DFT results

compound, symmetry, theory, remark, result, expt.
VFeNi2, "P4/mmm, No. 123", r²SCAN, -, net magnetization 0.22 μ_B/atom, -
ZrTiSe4, P2/m, HSE06+D3, -, volume 22.0 A^3/atom, volume 23.13 Å³/atom (diffraction)
K2LiAlF6, "P-3m1, No. 164", r²SCAN, -, net magnetization 0.00 μ_B/atom, -
Na2PtSe2, Cmc21, rev-vdW-DF2, -, net magnetization 0.00 μ_B/atom, -
stannite-type Cu2ZnGeSe4, -, r²SCAN, -, volume 21.8 A^3/atom, volume 21.73 Å³/atom (diffraction)
KTl2YCl6, "Fm-3m, No. 225", r²SCAN0, -, calculated direct gap E_g^dir 6.07 eV; volumetric mass density 3.70 g/cm3; E_compound − E_competing phases 75 meV/atom, -
CePtGe, "I4_1md, No. 109", r²SCAN, the magnetic order is undecided, largest site-resolved magnetic moment 0.92 μB; magnetization 0.17 T; absolute value of the spin polarization at E_F 44 %; energy gain of the FM state over the most stable alternative spin configuration 1 meV per magnetic atom, -
Co3Ru6Ga7, "P4/mmm, No. 123", GGA-PBE, -, net magnetization 0.00 μ_B/atom, -